Simulation summary

* rhombohedral ordered Hf0.5Zr0.5N [R-3m]: WC density of states within about 0.2 eV of the Fermi level 0.310 states/eV per atom, mean Fermi velocity 8.679 10⁵ m/s
* monoclinic Ge2PtSi2Zr [C2]: MACE-MPA-0 (machine-learned potential) (remark: without LO-TO splitting) top optical phonon 239 cm-1
* trigonal SeSnTeZn [P3m1]: PBEsol hole mass (harmonic mean over directions) 0.316 m_e
* rhombohedral Bi2CaPd4Zr [R-3m], biaxially strained by +0.5% in the (0001) plane: PBEsol density of states within about 0.2 eV of the Fermi level 0.257 states/eV per atom, energy relative to the unstrained cell 0.560 meV/atom, mean in-plane stress, positive in tension 0.923 GPa
* orthorhombic ordered In0.25Al0.75Sb [Amm2], uniaxial strain ε = -1% along [001]: PET-OMAD-S (machine-learned potential) energy relative to the unstrained cell 0.452 meV/atom, uniaxial stress, positive in tension -0.480 GPa
* cubic AlMoRu2 [Fm-3m], at the lattice parameters of NbRu2Al: PBE density of states within about 0.2 eV of the Fermi level 1.036 states/eV per atom, mean Fermi velocity 2.252 10⁵ m/s, shear modulus (Hill average) 71.50 GPa, Young's modulus (Hill average) 192.5 GPa, elastic constant C11 271.1 GPa, elastic constant C12 176.9 GPa
* trigonal S2Se2SnV [P3m1], biaxially strained by +1.6% in the (0001) plane: LDA net moment 0.18 μB/atom
* rock-salt SiC [Fm-3m]: revPBE (remark: doubtful: it includes the strain energy of another functional's geometry) energy relative to the P63mc (form 1) structure 750.5 meV/atom
* orthorhombic Cu2FeSiTe4 [Fmm2], biaxially strained by +0.8% in the (001) plane: SevenNet-0 (machine-learned potential) volume 27.0 Å³/atom
* tetragonal CN8Si5 [I-4], uniaxial ε_[001] = -1.5%, ε⊥ = 0: GFN1-xTB (tight binding) hole mass (harmonic mean over directions) 2.327 m_e, energy relative to the unstrained cell 2.402 meV/atom, uniaxial stress, positive in tension -5.505 GPa
* HfGeSi2O8 [Cmm2]: PBEsol density 6.443 g/cm³, mean distance to the nearest neighbour 1.821 Å, lattice constant a 6.128 Å, lattice constant b 6.322 Å, lattice constant c 5.791 Å, mean distance from the Hf site to its 6 nearest neighbours 2.028 Å
* tetragonal F2OP2Sr2Ti2 [I4/mmm]: PBEsol volume 16.5 Å³/atom
* hexagonal BSiW2 [P-6m2]: PET-MAD-S 1.6 (machine-learned potential) (remark: without LO-TO splitting) top optical phonon 697 cm-1
* monoclinic AlAs3GaIn [Cm], uniaxial strain ε = -0.5% along [001]: PBEsol volume 24.4 Å³/atom
* hexagonal MnMo3P4 [P-6m2]: revPBE net moment 0.08 μB/atom
* trigonal BaGa2H2 [P-3m1], uniaxial strain ε = -1.5% along [0001]: PBEsol lowest optical phonon at the zone centre (negative if imaginary) 104.9 cm⁻¹
* ScGa2AlN4 [P3m1], at 4 GPa: GW (G₀W₀@PBE) calculated band gap 3.59 eV
* Bi2GeTe4, freestanding sheet, strained +0.8% along both in-plane axes: PBEsol lowest optical phonon at the zone centre (negative if imaginary) 31.21 cm⁻¹
* tetragonal Ge3PbSi2 [I-4m2]: MACE-MPA-0 (machine-learned potential) shear modulus (Hill average) 21.19 GPa, Young's modulus (Hill average) 55.93 GPa, elastic constant C11 88.49 GPa, elastic constant C12 28.97 GPa, elastic constant C13 41.42 GPa, elastic constant C33 66.12 GPa
* cubic perovskite PbSnO3 [Pm-3m]: GLLB-SC calculated band gap 3.58 eV; vs lab value: PbSnO3 (Fd-3m): band gap = 2.8 eV (powder, UV-vis diffuse reflectance)
* tetragonal C2SiTi [P-4m2]: PBE energy of formation -0.06 eV/atom
* Li4GeO4 [Cmcm]: PBEsol volume 9.6 Å³/atom; vs lab value: volume = 9.60 Å³/atom (diffraction)
* cubic GeNi2O4 [Fd-3m], biaxially strained by -0.75% in the (001) plane: rigid-ion Morse (force field) energy relative to the unstrained cell 1.022 meV/atom, mean in-plane stress, positive in tension -2.180 GPa
* cubic PV4 [Pm-3m]: PET-MAD-S 1.6 (machine-learned potential) energy of formation 0.31 eV/atom
* gupeiite (Fe3Si), at the lattice parameters of Fe3Al: PBEsol mean distance to the nearest neighbour 2.462 Å, mean distance from the Si site to its 8 nearest neighbours 2.462 Å
* orthorhombic ordered Ge0.5Si0.5O2 [C2221], [010], [100] shear strain component = +3.6%: HSE06@PBE calculated smallest direct gap 5.944 eV
* Sr2SeSO6 [Pm]: SevenNet-l3i5 (machine-learned potential) (remark: without LO-TO splitting) top optical phonon 891 cm-1
* monoclinic ordered NiGe0.25Si0.75 [P21], -4.5% biaxial strain in (001), no Poisson relaxation: SCAN density of states within about 0.4 eV of the Fermi level 0.228 states/eV per atom
* trigonal ordered Cd0.25Zn0.75O [P3m1]: HSE06 calculated smallest direct gap 1.692 eV; vs lab value: Cd0.25Zn0.75O (alloy, P63mc): band gap = 2.46 eV (film, near-band-edge luminescence)
* rhombohedral LiNbO6W [R3]: r²SCAN calculated smallest direct gap 2.984 eV
* Cd7ZnSe8 [P3m1]: Stillinger-Weber (force field) elastic constant C44 27.01 GPa, Poisson's ratio (Hill average) 0.266, longitudinal speed of sound in a polycrystal 4.101 km/s, transverse speed of sound in a polycrystal 2.317 km/s, elastic Debye temperature 255.8 K
* α-CW2 [P-3m1], biaxially strained by +1.6% in the (0001) plane: PBEsol density of states within about 0.2 eV of the Fermi level 0.451 states/eV per atom, mean Fermi velocity 6.962 10⁵ m/s, energy relative to the unstrained cell 8.629 meV/atom, mean in-plane stress, positive in tension 6.960 GPa